Calculated properties

marcasite-type osmium diphosphide by r2SCAN meta-GGA => lattice constant a 5.099 Å, length of lattice vector b 5.911 Å, unit-cell parameter c 2.945 Å [expt.: a = 5.101, b = 5.902, c = 2.918 Å (diffraction, on the paper's own axes)]
Ta6CN2 (P312) by DFT-LDA => lattice constant a 5.273 Å, unit-cell parameter c 4.883 Å
ordered Mg0.5Hg0.5S (R3m), S-site N (N_S) (next to 1 Hg and 3 Mg), biaxially strained by +1.5% in the (0001) plane ({111} in cubic notation), 12.5% replaced by nitrogen by GGA-PBEsol => lattice constant a 4.158 Å, unit-cell parameter c 18.84 Å, mean dopant–neighbour distance over the 4 closest atoms 2.117 Å, change in average atomic volume -3.382 %
ordered Ge0.25Si0.75 (P1) by GGA-PBEsol => lattice constant a 3.890 Å, length of lattice vector b 6.732 Å, unit-cell parameter c 10.28 Å
c-boron monoarsenide by GGA-PBEsol => lattice constant a 4.776 Å [expt.: a = 4.774 Å (zinc blende, single crystal, 100 K, single-crystal XRD)]
PtSnHfSe6 (P3m1) by r2SCAN+D3(BJ) => lattice constant a 3.757 Å, unit-cell parameter c 17.87 Å
sodium metaniobate (R3c), O-site P (P_O), site fraction 1/18 by GGA-PBE => lattice constant a 5.642 Å, unit-cell parameter c 14.18 Å, mean dopant–nearest-neighbour distance 2.433 Å, change in average atomic volume 4.472 %
GaAl2Sb3 (P3m1), Hg substituting for Ga (site 1 of 2), 1 in 6 by r2SCAN meta-GGA => lattice constant a 4.348 Å, unit-cell parameter c 21.65 Å, mean dopant–neighbour distance over the 4 closest atoms 2.776 Å, change in average atomic volume 0.760 %
Sn3GeSe8 (P2/m) by r2SCAN+D3(BJ) => lattice constant a 8.982 Å, length of lattice vector b 3.771 Å, unit-cell parameter c 9.031 Å, ρ 5.764 g/cm3, ⟨d_NN⟩ 2.648 Å, conventional-cell β 92.94 deg
AlGaBiInSb4 (I-4) by GGA-PBEsol => lattice constant a 6.384 Å, unit-cell parameter c 13.19 Å, ρ 5.606 g/cm3, ⟨d_NN⟩ 2.740 Å, min. internuclear distance 2.679 Å
HfZr3N4 (Cmmm), Bi substituting for Hf, 1 in 4 by r2SCAN meta-GGA => lattice constant a 6.520 Å, length of lattice vector b 9.213 Å, unit-cell parameter c 3.257 Å, mean dopant–neighbour distance over the 6 closest atoms 2.394 Å, change in average atomic volume 2.533 %
Ge3Si3N8 (Pm), C substituting for N (site 6 of 8), 1 in 16 by GGA-PBEsol => lattice constant a 7.865 Å, length of lattice vector b 3.014 Å, unit-cell parameter c 7.884 Å, mean dopant–neighbour distance over the 3 closest atoms 1.841 Å, change in average atomic volume 1.289 %
BeZn3S3Se (R3m) by GGA-PBEsol => lattice constant a 3.746 Å, unit-cell parameter c 36.88 Å, ρ 4.228 g/cm3, ⟨d_NN⟩ 2.247 Å, min. internuclear distance 2.079 Å
Ni (Fm-3m), Mn substituting for Ni, 3.7% Mn by GGA-PBEsol => lattice constant a 3.470 Å, mean dopant–neighbour distance over the 12 closest atoms 2.454 Å, change in average atomic volume 0.542 %
ordered Sc0.75Al0.25N (R-3m) by r2SCAN meta-GGA => lattice constant a 3.111 Å, unit-cell parameter c 30.35 Å, ρ 4.268 g/cm3, ⟨d_NN⟩ 2.184 Å, min. internuclear distance 2.119 Å
CoNiSi4 (R-3m), As substituting for Si (10-fold site), 1 in 16 by GGA-PBEsol => lattice constant a 3.792 Å, unit-cell parameter c 18.57 Å, mean dopant–neighbour distance over the 10 closest atoms 2.562 Å, change in average atomic volume 1.591 %
NiVSi (F-43m) by GGA-PBEsol => lattice constant a 5.431 Å, ρ 5.710 g/cm3, ⟨d_NN⟩ 2.352 Å, min. internuclear distance 2.352 Å